[HSE06] Ga20La12O47Te (space group #1): theoretical minimum vertical gap between the valence and conduction bands = 3.16 eV, theoretical SOC-corrected band gap = 3.10 eV, mass density = 6.25 g/cm3, signed distance to the hull of all other phases (positive above) = 51 meV/atom
[r²SCAN+rVV10] InS2Sb (space group #11): cell volume per atom = 26 Å³/atom
[r²SCAN] CuGe2Hf (space group #129): mass density = 9.96 g/cm3, signed distance to the hull of all other phases (positive above) = -3 meV/atom, cohesive energy (E_coh) = 4.92 eV per atom, Fermi-level density of states = 0.36 per eV per atom
[OFR2] SrNi4Bi12 (space group Im-3): cell volume per atom = 26 Å³/atom
[HSE06] Cu2GeO3 (space group Cc): cell volume per atom = 13 Å³/atom
[r²SCAN] chalcopyrite BeP2Sn(116) surface: surface energy γ = 1.1 J/m^2
[r²SCAN] anticotunnite Li2O: magnetization M = 0.0 μ_B/atom
[the study of adsorption in HSE06 (starting from r²SCAN's structures)] Ni5Zr3(001) surface (space group #63): E_ads(H) from HSE06 = -1.00 eV, OH adsorption energy (HSE06) = -1.856 eV, HSE06 adsorption energy difference E_ads(H) − E_ads(OH) = 0.86 eV
[r²SCAN+rVV10] AgCu2SbTe4 (space group #121), interstitial Se atom (Se_i) (remark: with the framework broken): binding energy Eb of one inserted Se atom = -1.17 eV
[r²SCAN] LaN3Ta(010) surface (space group #74): surface energy γ = 0.2 J/m^2
[r²SCAN+D4] S3Ti (space group #11), orbitals: S Ti: E_exfol = 18.3 meV/Å^2, S s-orbital character of the VBM in the freestanding monolayer = 0.00 %, S p contribution to the monolayer valence band maximum = 71 %, Ti s-orbital character of the VBM in the freestanding monolayer = 0.00 %, Ti d-orbital contribution to the VBM of an isolated layer = 27 %, S s contribution to the monolayer conduction band minimum = 1 %
[r²SCAN+rVV10] KAgSn3 (space group I4mm), (100) surface: vacuum work function = 3.8 eV
[r²SCAN] AlHf2N MAX phase (space group #194), elements: metals: formation energy of the most stable exchange antisite pair = 2.76 eV
[r²SCAN] Be2Zr(11-22) surface (space group #191): vacuum work function = 3.8 eV
[r²SCAN] Hf5TaC6 (space group C2/m), neutral C vacancy: vacancy-induced change in total magnetic moment = 0.00 μ_B
[r²SCAN+rVV10] BeHg4Se5(210) surface (space group #82): surface energy γ = 0.4 J/m^2
[DD-RSH-CAM with spin-orbit coupling] RbHf2(AsO4)3 (space group R-3c): theoretical smallest vertical gap relative to the band gap Eg, both from DD-RSH-CAM = 0.00 eV
[r²SCAN] Cu2Ti(001) surface (space group #63): vacuum work function = 4.6 eV
[r²SCAN] CoIr7 (space group #225): cell volume per atom = 14 Å³/atom
[r²SCAN+rVV10] GeSc3Se2(10-1) surface (space group #12): surface energy γ = 0.8 J/m^2
[r²SCAN] Ba3Ge2N2 (space group P21/m): E_form = -0.8 eV per atom
[r²SCAN] Ni4P2Sc (space group #136): shear modulus G = 81 GPa, E = 213 GPa
[r²SCAN] alpha-Ga4GeO8 (space group C2/m): cell volume per atom = 11 Å³/atom [experiment: volume 10.84 Å³/atom (diffraction)]
[NEVPT2] K3Mg2F7 (space group I4/mmm), ion: Ni2+, site: Mg: d–d excitation energy to the ³T_2(F) state of nickel(II) = 0.98 eV, Ni²⁺ ³T_1(F) absorption band energy = 1.68 eV, Ni²⁺ ³A_2 → ³T_1(P) transition energy = 3.32 eV